Within DFT-r2SCAN, orthorhombic CaIrAl [Pbcm] is found to have a formation energy of -0.72 eV per atom.
Within DFT-r2SCAN, tetragonal CaYCu2 [P4/mmm] is found to have a mean Bader basin volume (Ca) of 15.4 Å³, a mean Bader basin volume (Y) of 16.4 Å³ and a mean Bader basin volume (Cu) of 27.3 Å³.
orthorhombic AgTaS3 [Cmcm] was studied in DFT-r2SCAN, where its electrons per atom (filled shells, Ag 4d) equals 9.8, its band centre from the Fermi level (filled shells, Ag 4d) equals -3.86 eV, its electrons per atom (filled shells, Ta 5d) equals 3.6, its electrons per atom (filled shells, S 3p) equals 4.5 and its band centre from the Fermi level (filled shells, S 3p) equals -3.90 eV.
Within r2SCAN shifted to the HSE06 gap, CaScAlSiO6 [C2] is found to have a refractive index at 589 nm (at 17° from a) of 1.74, a refractive index at 589 nm (along b) of 1.74 and a refractive index at 589 nm (at 33° from c) of 1.75.
Within DFT-r2SCAN, cubic Cr3GaC [Pm-3m] is found to have an electrons per atom (filled shells, C 2p) of 3.3 and a band centre from the Fermi level (filled shells, C 2p) of -4.87 eV.
Within DFT-r2SCAN, orthorhombic Sc2PaIO8 [Cmmm] is found to have a volume of 13.3 Å³ per atom.
Within DFT-r2SCAN, monoclinic Y3Ni3Si [C2/m] is found to have a formation energy of -0.54 eV per atom.
Hf5ZrN5 [C2/m] was studied in DFT-r2SCAN, where its plasma frequency equals 4.08 eV, its rms Fermi velocity equals 5.20 ×10⁵ m/s, its resistivity times mean free path equals 17.3 ×10⁻¹⁶ Ω m², its lowest plasma frequency equals 3.71 eV, its highest plasma frequency equals 4.52 eV and its resistivity times mean free path along best axis equals 14.3 ×10⁻¹⁶ Ω m².
Within DFT-r2SCAN, rhombohedral Li8PbSn2 [R-3m] is found to have a permittivity at 633 nm (ε1) of 1.6 and a permittivity at 633 nm (ε2) of 12.
Within r2SCAN+rVV10, monoclinic Tl2LaNpSe4 [P2/m] is found to have an electron mass (along b) of 0.57 m_e, an electron mass (at 10° from a) of 1.2 m_e and an electron mass (at 10° from the normal to the ab plane) of 2.5 m_e.
Within DFT-r2SCAN, orthorhombic SrRh2Si [Pmmn] is found to have a reflectance (450 nm) of 44 %, a reflectance (550 nm) of 49 %, a reflectance (633 nm) of 56 % and a reflectance (650 nm) of 56 %.
Within DFT-r2SCAN, tetragonal Mg2MnPd9 [P4/mmm] is found to have a bulk modulus of 148 GPa.
Within DFT-r2SCAN, hexagonal Co5Ni [P-62m] is found to have a mean interband ε2 from 800 to 2500 nm of 32.
Within r2SCAN+U, triclinic BaBiCoO4 [P-1] is found to have a bulk over shear modulus of 1.87, a longitudinal sound speed of 2.93 km/s, a transverse sound speed of 1.64 km/s, a mean sound speed of 1.82 km/s, a Debye temperature of 205 K and a minimum lattice thermal conductivity of 0.49 W/(m K).
Within DFT-HSE06, Na3BaSr2Sb2As [Amm2] is found to have a computed band gap of 1.58 eV.
Within DFT-r2SCAN, NdGa2 [P6/mmm] is found to have a unscreened plasma energy of free electrons of 4.49 eV, a least unscreened plasma energy over polarisations of 4.01 eV, a lowest plasmon of 13.65 eV, a sunlight absorbed by an opaque piece of 51 %, a daylight through a 10 nm film of 26 % and a width of hyperbolic range of 0.00 eV.
Within r2SCAN+rVV10, orthorhombic Ce2OSBr2 [Pmc21] (remark: One compound that might be among its lowest competing phases, Ce10OS14 (from the Materials Project, space group I4_1/acd, with 100 atoms in its primitive cell), went uncalculated, so the energy above the hull may be too low) is found to have an energy above hull of 80 meV/atom.
Sr2CuO2Se [P4/mmm] was studied in DFT-r2SCAN, where its elastic constant (C11) equals 192 GPa, its elastic constant (C12) equals 64.8 GPa, its elastic constant (C13) equals 29.8 GPa, its elastic constant (C33) equals 120 GPa, its elastic constant (C44) equals 26.5 GPa and its elastic constant (C66) equals 65.5 GPa.
Within DFT-r2SCAN, tetragonal Sc2CuGa9 [P4/mmm] is found to have a nearest neighbours (Cu–Ga) of 2.72 Å, a nearest neighbours (Ga–Ga) of 2.72 Å and a nearest neighbours (Sc–Ga) of 2.87 Å.
Within DFT-r2SCAN, monoclinic Ag8Au2Ga [C2/m] is found to have a states at the Fermi level per eV per atom of its element (Ag 4d) of 0.048, a states at the Fermi level per eV per atom of its element (Au 5d) of 0.069, a states at the Fermi level per eV per atom of its element (Ga 4s) of 0.12 and a states at the Fermi level per eV per atom of its element (Ga 4p) of 0.58.
Within DFT-r2SCAN, monoclinic CuZnGaSe3 [Cm] is found to have a bulk over shear modulus of 2.19, a longitudinal sound speed of 4.46 km/s, a transverse sound speed of 2.38 km/s, a mean sound speed of 2.66 km/s, a Debye temperature of 282 K and a minimum lattice thermal conductivity of 0.65 W/(m K).
orthorhombic Sc3PdGaAl2Ge2 [Amm2] was studied in DFT-r2SCAN, where its states at the Fermi level per eV per atom of its element (Ge 4p) equals 0.14.
AgIn2AsTe2 [I-4m2] was studied in r2SCAN+rVV10, where its electron effective mass equals 0.04 electron masses.
Fr2Ga2As2O [C2/m] was studied in r2SCAN+rVV10, where its quadrupole coupling size (O) equals 6.88 MHz and its highest NQR line (O) equals 2.05 MHz.